Lattice constant a, by material and method

PrPt5 (P6/mmm)
- calculated, DFT-PBEsol: 5.333 Å
- lab: 5.35 Å (CaCu5 type, approximate value)
- lab: 5.348 Å (diffraction)

YI3 (R-3)
- calculated, PBE+D3(BJ): 7.433 Å
- calculated, HSE06+D3: 7.586 Å
- lab: 7.505 Å (BiI3 type)
- lab: 7.503 Å (trigonal)

cubic GeTe
- calculated, DFT (LDA): 5.845 Å
- lab: 5.996 Å (rock salt)
- lab: 6.02 Å (cubic)
- lab: 6.01 Å (β, rock-salt, high-temperature phase, stable above 630-700 K)
- lab: 6 Å (cubic rock-salt)

cubic Laves phase YNi2
- calculated, DFT-PBE: 7.186 Å
- calculated, DFT-r2SCAN: 7.121 Å
- calculated, DFT-PBEsol: 7.068 Å
- calculated, DFT (LDA): 6.99 Å
- lab: 7.188 Å (MgCu2 type (C15))
- lab: 7.182 Å (C15)
- lab: 7.181 Å (Laves phase, X-ray powder diffraction)

ZrCu2Zn (Fm-3m)
- calculated, DFT-PBEsol: 6.128 Å
- calculated, DFT-r2SCAN: 6.161 Å
- lab: 6.18 Å (diffraction)

Ti4P3 (I-43d)
- calculated, DFT-r2SCAN: 7.411 Å
- lab: 7.43 Å (cubic)
- lab: 7.425 Å (cubic)

SrCu2Si2 (I4/mmm)
- calculated, DFT-PBEsol: 4.144 Å
- calculated, DFT-r2SCAN: 4.17 Å
- lab: 4.2 Å

Ba2HoNbO6 (Fm-3m)
- calculated, DFT-PBEsol: 8.396 Å
- lab: 8.439 Å (polycrystal, powder X-ray diffraction)

Be15Zr6Ni8 (Fm-3m)
- calculated, DFT-PBE: 11.03 Å
- lab: 11.06 Å (G phase, Mg6Cu16Si7 type, nominal composition)

Hg2SiTe4 (I-4)
- calculated, DFT-r2SCAN: 6.138 Å
- lab: 6.047 Å (293 K, powder X-ray diffraction)

pyrite-type ZnSe2
- calculated, PBE+D3(BJ): 6.255 Å
- calculated, DFT-r2SCAN: 6.308 Å
- calculated, DFT-PBEsol: 6.237 Å
- calculated, DFT-PBE: 6.354 Å
- lab: 6.293 Å
- lab: 6.29 Å (pyrite, synthesized under high pressure)

Sm2BiO2 (I4/mmm)
- calculated, DFT-PBEsol: 3.902 Å
- lab: 3.953 Å (powder)